{"compound": "orthorhombic I3 Rb2 Tl1", "space_group": "#71", "system": "ε_biax = +1.5% in the (001) plane", "method": "HISS+SOC", "remark": "without LO-TO splitting", "highest zone-center phonon frequency [cm⁻¹]": 76}
{"compound": "chalcostibite copper antimony disulphide", "system": "-2.4% [010] uniaxial strain", "method": "HSE06 hybrid DFT", "remark": "without LO-TO splitting", "highest zone-center phonon frequency [cm⁻¹]": 356, "experimental value": "CuSbS2 (orthorhombic chalcostibite, Pnma): highest zone-centre phonon = 332 cm⁻¹ (film, Raman spectroscopy)"}
{"compound": "Ru2IrCuAl2", "space_group": "F222", "method": "PET-OMAD-S (machine-learned potential)", "remark": "without LO-TO splitting", "highest zone-center phonon frequency [cm⁻¹]": 398}
{"compound": "tetragonal Sb1 Sr1 Ti1", "space_group": "#139", "system": "ε_biax = +1% in the (110) plane", "method": "r2SCAN meta-GGA", "remark": "without LO-TO splitting", "highest zone-center phonon frequency [cm⁻¹]": 217}
{"compound": "orthorhombic Ge3 O4 Zn1", "space_group": "#25", "method": "r2SCAN+rVV10", "remark": "without LO-TO splitting", "highest zone-center phonon frequency [cm⁻¹]": 565}
{"compound": "15R-carborundum", "system": "+1.6% biaxial strain in (11-20), no Poisson relaxation", "method": "r2SCAN meta-GGA", "remark": "without LO-TO splitting", "highest zone-center phonon frequency [cm⁻¹]": 908, "experimental value": "unstrained SiC (15R, R3m): highest zone-centre phonon = 965 cm⁻¹ (Raman)"}
{"compound": "monoclinic aluminum orthovanadate (AlVO4)", "space_group": "#13", "method": "CHGNet 0.3.0 (machine-learned potential)", "remark": "without LO-TO splitting", "highest zone-center phonon frequency [cm⁻¹]": 726}
{"compound": "orthorhombic La1 Mg1 N1 O1", "space_group": "#26", "method": "GGA-PBEsol", "remark": "without LO-TO splitting", "highest zone-center phonon frequency [cm⁻¹]": 517}
{"compound": "HfSeTe", "space_group": "P3m1", "system": "at 4.5 GPa", "method": "optB88-vdW", "remark": "without LO-TO splitting", "highest zone-center phonon frequency [cm⁻¹]": 206}
{"compound": "tetragonal Mg1 Te2 Zn1", "space_group": "#122", "system": "ε_biax = +1% in the (110) plane", "method": "PET-OMAD-S (machine-learned potential)", "remark": "without LO-TO splitting", "highest zone-center phonon frequency [cm⁻¹]": 251}
{"compound": "orthorhombic Al2 Nb1 Ta1", "space_group": "#65", "method": "GGA-PBEsol", "remark": "without LO-TO splitting", "highest zone-center phonon frequency [cm⁻¹]": 335}
{"compound": "cubic Au1 Sb1 Sr2", "space_group": "#225", "method": "r2SCAN meta-GGA", "remark": "without LO-TO splitting", "highest zone-center phonon frequency [cm⁻¹]": 119}
{"compound": "trigonal C3 Nb4 Ti2", "space_group": "#164", "method": "GGA-PBEsol", "remark": "without LO-TO splitting", "highest zone-center phonon frequency [cm⁻¹]": 646}
{"compound": "tetragonal Ag1 Cl4 In1", "space_group": "#82", "system": "under an applied pressure of 1.5 GPa", "method": "HSE06 hybrid DFT", "remark": "without LO-TO splitting", "highest zone-center phonon frequency [cm⁻¹]": 322}
{"compound": "trigonal Bi1 Cs1 F6 Hg1", "space_group": "#143", "method": "GGA-PBEsol", "remark": "without LO-TO splitting", "highest zone-center phonon frequency [cm⁻¹]": 385}
{"compound": "monoclinic Au1 In2 Pd1", "space_group": "#6", "method": "GGA-PBEsol", "remark": "doubtful: it relaxed to a cell whose proportions differ from the given one's by over 8%; without LO-TO splitting", "highest zone-center phonon frequency [cm⁻¹]": 169}